Computed values

Q: What does DFT-r2SCAN give for Al6GdSc (Fm-3m, No. 225)?
A: The E_f is -0.4 eV/atom.

Q: What does DFT-r2SCAN give for Ga4Re (P4/mmm, No. 123)?
A: The E_f is 0.2 eV/atom.

Task: estimate the DFT-r2SCAN result for AgPdF3 (Pnma).
Answer: E_f -1.3 eV/atom

Q: What does r²SCAN+rVV10 give for Rb2MgNiBr6 (P-3m1)?
A: The E_f is -1.5 eV/atom.

Q: What does DFT-PBE give for AuBa2Ge2Ir (P2_1, No. 4)?
A: The E_f is -0.7 eV/atom.

Task: estimate the DFT-r2SCAN result for AuGeMn (F-43m, No. 216).
Answer: E_f -0.1 eV/atom

Task: estimate the DFT-PBE result for CuGe2IrPr (P4/nmm, No. 129).
Answer: E_f -0.6 eV/atom

Task: estimate the DFT-r2SCAN result for Pt2In2O7 (Fd-3m).
Answer: E_f -1.3 eV/atom

Task: estimate the DFT-r2SCAN result for AlNaO2 (Pna2_1, No. 33).
Answer: E_f -2.8 eV/atom
In experiments on it, the formation enthalpy is -1136 kJ/mol (298 K).

Task: estimate the DFT-PBE result for CMn4Rh4 (P4/mmm, No. 123).
Answer: E_f -0.1 eV/atom

Q: What does r²SCAN+U give for spinel CoLiNbO4?
A: The E_f is -2.4 eV/atom.

Q: What does DFT-r2SCAN give for Al11Mn4 (P-1, No. 2) (without spin polarization)?
A: The E_f is -0.2 eV/atom.
When Al11Mn4 (P-1) is measured, the formation enthalpy is -318.1 kJ/mol.

Task: estimate the r²SCAN+rVV10 result for NO5RbRu3 (P2_1/m, No. 11).
Answer: E_f -1.0 eV/atom

Task: estimate the r²SCAN+rVV10 result for GeTe3Tl3 (P-1, No. 2) (without spin polarization).
Answer: E_f -0.3 eV/atom

Task: estimate the DFT-r2SCAN result for CrMnOsAl (F-43m).
Answer: E_f -0.3 eV/atom

Task: estimate the r²SCAN+U result for spinel Co2TiO4 (Fd-3m).
Answer: E_f -2.1 eV/atom
As measured, Co2TiO4 (Fd-3m) has a formation enthalpy of -2.1428 eV/atom (298 K).

Task: estimate the r²SCAN+U result for Mn4O5Sr (C2/c, No. 15).
Answer: E_f -2.1 eV/atom

Q: What does DFT-r2SCAN give for AuInY (F-43m, No. 216)?
A: The E_f is -0.8 eV/atom.

Task: estimate the r²SCAN+D4 result for Cl2S18 (C2, No. 5).
Answer: E_f 0.0 eV/atom

Task: estimate the r²SCAN+rVV10 result for Ta3SI7 (P3m1).
Answer: E_f -0.7 eV/atom

Task: estimate the r²SCAN+rVV10 result for half-Heusler MgPdSb (F-43m).
Answer: E_f -0.7 eV/atom

Q: What does DFT-r2SCAN give for K2Mo3S6W3 (P-6, No. 174)?
A: The E_f is -0.8 eV/atom.

Q: What does DFT-r2SCAN give for Bi3Y4Zn2 (P6_3/mmc, No. 194)?
A: The E_f is -0.9 eV/atom.

Q: What does r²SCAN+rVV10 give for Bi2O4Pd (P4/ncc, No. 130)?
A: The E_f is -1.1 eV/atom.

Task: estimate the optB86b-vdW result for fcc Ti.
Answer: E_f 0.1 eV/atom

Task: estimate the r²SCAN+rVV10 result for BaBiLi (P6_3/mmc, No. 194).
Answer: E_f -1.0 eV/atom

Task: estimate the DFT-r2SCAN result for AsIrLaO (P4/nmm, No. 129).
Answer: E_f -2.1 eV/atom

Q: What does DFT-r2SCAN give for KNaO4S (I-4, No. 82)?
A: The E_f is -1.9 eV/atom.

Task: estimate the DFT-r2SCAN result for BaRu2Si2 (P6_222, No. 180).
Answer: E_f -0.7 eV/atom

Q: What does DFT-r2SCAN give for ClTe2 (C2/m, No. 12)?
A: The E_f is -0.3 eV/atom.

Task: estimate the DFT-r2SCAN result for LaNb2O8Y (C2, No. 5).
Answer: E_f -3.4 eV/atom

Q: What does DFT-r2SCAN give for CaCu2La2O6 (I4/mmm, No. 139)?
A: The E_f is -2.5 eV/atom.